First-principles data

We ran revTPSS on Cl6Cs2RbRh (Fm-3m) and found that its calculated lowest direct bandgap is 1.981 eV.

When ilmenite-type ZnTiO3 (R-3) (+1.2% biaxial strain in the (0001) plane) is calculated with LDA, the calculated lowest direct bandgap is 3.045 eV. In experiments on unstrained ZnTiO3 (R-3), the band gap is 3.1 eV.

We ran r2SCAN+D3(BJ) on Al2GaInP4 (Cm) (biaxially strained by -1.5% in the (001) plane) and found that its calculated lowest direct bandgap is 2.045 eV.

We ran LDA on Al2GaN3 (I4/mmm) and found that its calculated lowest direct bandgap is 3.397 eV. Experiment gives Al2GaN3 (alloy, P63mc) a band gap of 4.87 eV (film, optical transmittance and reflectance).

We ran TASK on InSSiTe2 (C2) and found that its calculated lowest direct bandgap is 1.539 eV.

We ran HSE06 on disilicon dinitride oxide (Si2N2O) (Cmc2_1) (biaxially strained by +1.5% in the (001) plane) and found that its calculated lowest direct bandgap is 6.356 eV.

When CdMgSe2 (P4/mmm) is calculated with HSE06, the calculated lowest direct bandgap is 1.431 eV.

We ran r²SCAN on AlGaO8P2 (Cm) and found that its calculated lowest direct bandgap is 5.194 eV.

We ran r2SCANh on AgSTl (Pnma) and found that its calculated lowest direct bandgap is 1.142 eV.

When AlVO4 (Cmcm) (on the lattice of ScVO4) is calculated with HSE06, the calculated lowest direct bandgap is 4.358 eV.

We ran HSE06 on barium disulfide (BaS2) (I4/mcm) and found that its calculated lowest direct bandgap is 2.598 eV.

When CsRbTe (P4/nmm) (+3% biaxial strain parallel to (001), zero out-of-plane strain) is calculated with PBEsol, the calculated lowest direct bandgap is 1.823 eV.

When At2Pb (P6_3mc) (+2.4% strain applied along the [11-20] axis) is calculated with rVV10, the calculated lowest direct bandgap is 1.307 eV.

When selenium (Se) (C2/m) is calculated with DD-PBE0, the calculated lowest direct bandgap is 1.520 eV. When Se (P3221) is measured, the smallest direct gap is 1.95 eV (at an unstated temperature).

We ran HSE06 on Rb2SCl4I2 (I4/mmm) and found that its calculated lowest direct bandgap is 1.793 eV.

We ran PBEsol on indium tantalate (InTaO4) (Cmmm) (ε = +2% along [100], all other strain components zero) and found that its calculated lowest direct bandgap is 2.308 eV.